Benchmark for NaFe(SeO4)2 (C2/m)

Volume: calculated: PBE 14.4 Å³/atom; r2SCAN 13.34 Å³/atom; r2SCAN+U 13.36 Å³/atom; PBE+U 14.33 Å³/atom | measured: 13.34 Å³/atom (diffraction)